Calculated properties

At the PBE level, tetragonal ZrSnTe [P4/nmm, #129] shows a volume per atom of 24.7 Å³/atom.
According to SCAN, CsCl-type RuSi [Pm-3m, #221] has a mean density of states in a window of roughly ±0.2 eV centred on E$_F$ of 0.111 states/eV per atom and a relative total energy (P213 phase taken as zero) of -47.61 meV/atom.
At the PBEsol level, spinel MgRh$_2$O$_4$ shows a unit cell dimension a of 8.563 Å, a mass per unit volume of 6.224 g/cm^3 and a mean nearest-neighbor separation of 2.023 Å. Measurements on MgRh2O4 (Fd-3m) find a = 8.53 Å (powder).
At the LDA level, rhombohedral AsRuO$_3$ [R3m, #160] (+1.6% biaxial strain parallel to (0001), zero out-of-plane strain) shows a mean density of states in a window of roughly ±0.2 eV centred on E$_F$ of 0.630 states/eV per atom, an E(ε) − E(0) of 6.440 meV/atom and an average in-plane normal stress (+ tensile, − compressive) of 5.396 GPa.
At the GFN1-xTB (tight binding) level, trigonal Ga$_2$AlAs$_3$ [P3m1, #156] (uniaxial strain ∥ [11-20]: -1%) shows an E(ε) − E(0) of 0.566 meV/atom and a longitudinal stress in uniaxial tension (+) or compression (−) of -0.797 GPa.
At the r2SCAN level, In3GaAl2N6 [P3m1] shows a hole effective mass (harmonic mean over directions) of 0.460 m_e.
According to r2SCAN, orthorhombic ZrTaSi$_2$ [Pmmm, #47] has a calculated energy gap of 0.00 eV.
At the PET-OMat-S (machine-learned potential) level, bronze-phase TiO$_2$ (+1.5% isotropic strain within the (001) plane) shows an E(ε) − E(0) of 5.536 meV/atom and an average in-plane normal stress (+ tensile, − compressive) of 4.729 GPa.
According to LAK, orthorhombic WHfO$_4$ [Cmmm, #65] (+2.4% biaxial strain parallel to (001), zero out-of-plane strain) has a mean density of states in a window of roughly ±0.2 eV centred on E$_F$ of 0.750 states/eV per atom.
At the PBE level, cubic perovskite BaZrO$_3$ (-2.25% isotropic strain within the (001) plane) (remark: doubtful) shows a static ε$_r$ of 117.4. In the lab, unstrained BaZrO3 (Pm-3m) shows a static permittivity of 39.
According to PET-OMat-S (machine-learned potential), rhombohedral Zr$_3$CN [R3c, #161] has a bulk modulus of 176 GPa.
At the PET-MAD-S 1.6 (machine-learned potential) level, rhombohedral Sn$_2$WSiO$_8$ [R3m, #160] shows a lowest zone-centre optic mode frequency (negative when imaginary) of -117.6 cm-1.
According to r2SCAN, Ba3MnV2O9 [P63/mmc] has a magnetic moment of 0.33 μB per atom.
According to LDA, W has a mean density of states in a window of roughly ±0.2 eV centred on E$_F$ of 0.469 states/eV per atom, a mean Fermi velocity ⟨v$_F$⟩ of 8.388 10⁵ m/s, a G$_{Hill}$ of 158.1 GPa, an isotropic Young's modulus in the Voigt–Reuss–Hill (VRH) scheme of 410.3 GPa, a C11 of 562.6 GPa and a C12 of 224.3 GPa. When it is measured, the shear modulus is 160.6 GPa (293 K), the Young's modulus is 405 GPa (wire), the C11 is 522.39 GPa (cubic, single crystal, 297 K) and the C12 is 204.37 GPa (cubic, single crystal, 297 K).
According to PBEsol, tetragonal TiH$_2$ [P4$_2$/mnm, #136] has a volume per atom of 7.7 Å³/atom. When TiH2 (Fm-3m) is measured, the volume is 7.25 Å³/atom (diffraction).
According to MACE-MPA-0+D3(BJ) (machine-learned potential), GaAlSeS [P3m1] has a lowest zone-centre optic mode frequency (negative when imaginary) of 28.90 cm-1.
According to rev-vdW-DF2, HfPtS4 [P2/m] has a unit cell dimension a of 5.740 Å, a b-axis lattice constant of 3.607 Å, a c-axis lattice parameter of 5.910 Å, a mass per unit volume of 6.814 g/cm^3, a mean nearest-neighbor separation of 2.453 Å and a conventional unit cell angle β of 92.05 deg.
At the GW (G0W0@PBEsol) level, CuCl [Fm-3m] shows a calculated energy gap of 1.51 eV. In experiments on CuCl (sphalerite, F-43m), the band gap is 3.4 eV (4.2 K, direct).
At the WC level, tetragonal SrCuSnO$_4$ [I4mm, #107] (remark: doubtful) shows a mean density of states in a window of roughly ±0.2 eV centred on E$_F$ of 0.118 states/eV per atom.
At the rev-vdW-DF2 level, orthorhombic Li$_2$TaNbS$_6$ [Pmc2$_1$, #26] shows a volume per atom of 19.8 Å³/atom.
According to SevenNet-0 (machine-learned potential), magnetite (Fe3O4) [Fd-3m] (-1.2% biaxial strain in the (001) plane) (remark: not the ground state) has an E(ε) − E(0) of 1.266 meV/atom and an average in-plane normal stress (+ tensile, − compressive) of -1.526 GPa.
At the GW (G0W0@PBE) level, trigonal HfZrS$_2$Se$_2$ [P-3m1, #164] (+3% [1-100] uniaxial strain, lateral dimensions fixed) shows a calculated energy gap of 1.00 eV.
At the LDA level, hexagonal ordered CuBr$_{1.5}$I$_{0.5}$ [P-6m2, #187] shows a mean density of states in a window of roughly ±0.2 eV centred on E$_F$ of 0.904 states/eV per atom.
According to EAM (force field), trigonal Ag$_3$Cu$_4$Al$_3$ [P3m1, #156] (+3% isotropic strain within the (0001) plane) has a volume per atom of 15.5 Å³/atom.
According to HSE03, a 2D sheet of CdPbO$_2$ (biaxially strained in plane by +1%) has a calculated minimum vertical band gap of 3.788 eV.
According to PBEsol, InGa2TiSb4 [Pmm2] (on the lattice of InGa2AlSb4) has a magnetic moment of 0.12 μB per atom.
According to PBEsol, Ga2AlN2As [P3m1] (+3.6% uniaxial strain along [11-20]) has an average Poisson strain of -0.803 %.
At the HSEsol level, rhombohedral Lu$_4$Ti$_3$O$_{12}$ [R-3, #148] shows a calculated energy gap of 4.15 eV.
At the PBEsol level, trigonal ordered Cd$_{0.75}$Zn$_{0.25}$Se [P3m1, #156] (uniaxial strain ∥ [11-20]: +1.5%) shows a calculated minimum vertical band gap of 0.536 eV.
At the PBE level, monoclinic Pt$_3$NiSi$_4$ [Pm, #6] shows a mean density of states in a window of roughly ±0.2 eV centred on E$_F$ of 0.280 states/eV per atom.
At the WC level, CuAu-ordered Ga$_{0.5}$Al$_{0.5}$N [P-4m2, #115] (uniaxial strain ∥ [001]: -1.5%) shows a calculated minimum vertical band gap of 2.650 eV.
At the LDA level, trigonal ordered Mg$_{0.5}$Cd$_{0.5}$Te [P3m1, #156] (+3% [11-20] uniaxial strain, lateral dimensions fixed) shows a mean nearest-neighbor separation of 2.792 Å, a shortest Cd–X distance (X in the first shell) of 2.805 Å and a maximum first-shell bond length around cadmium of 2.817 Å.